compound	space group	case	functional	result	experimental value
Ni4MnSc	F-43m	-	DFT (r2SCAN)	heat of formation -0.38 eV atom⁻¹	-
In6RhFe	Pmn2_1	-	DFT-PBEsol	modulus of rigidity (G) 50 GPa; elastic modulus 126 GPa	-
epsilon-SnCu3	Pmmn	-	DFT (r2SCAN)	average volume per atom 14.0 Å3/atom	volume 14.05 Å³/atom (diffraction)
Bi2Au4S	Pm	-	r²SCAN+rVV10	total magnetic moment per atom 0.00 μB/atom	-
PtSi2P4	P3	-	r²SCAN+rVV10	density 4.74 g/cc; decomposition energy ΔE_d (compound minus competing phases) 61 meV per atom; cohesive energy 4.66 eV atom⁻¹	-
SrFe2S4	I422	-	hybrid DFT (HSE06)	HSE06 mean altermagnetic band splitting 0.023 eV	-
BaSiBi	P1	-	DFT (r2SCAN)	heat of formation -0.60 eV atom⁻¹	-
Fe2Mn3SiC	Fd-3m	-	DFT (r2SCAN)	total magnetic moment per atom 0.00 μB/atom	-
AsP	P2_13	-	hybrid DFT (HSE06)	computed energy gap 1.71 eV	P0.5As0.5 (alloy, Cmce): band gap 0.26 eV (absorption edge from polarised infrared reflection)
Mo9Ge	I41/a	-	DFT (r2SCAN)	average volume per atom 15.5 Å3/atom	-
V8WGe	I41/a	(101) surface	DFT (r2SCAN)	surface formation energy 2.66 J/m²	-
AlLi5Se4	P-42m	-	DFT (r2SCAN)	density 3.16 g/cc; decomposition energy ΔE_d (compound minus competing phases) 89 meV per atom; cohesive energy 3.43 eV atom⁻¹	-
Sc2MoN	Pmm2	-	DFT (r2SCAN)	density 5.39 g/cc; decomposition energy ΔE_d (compound minus competing phases) 22 meV per atom; cohesive energy 5.70 eV atom⁻¹; DOS at E_F 0.44 per eV per atom	-
Be(NO3)F	R3	-	r²SCAN+rVV10	bulk modulus B 8 GPa	-
InPd (201)	P2_13	-	DFT-PBEsol	workfunction 4.50 eV	-
Mg2ScCr3O12C2	P1	-	DFT (r2SCAN)	average volume per atom 10.1 Å3/atom	-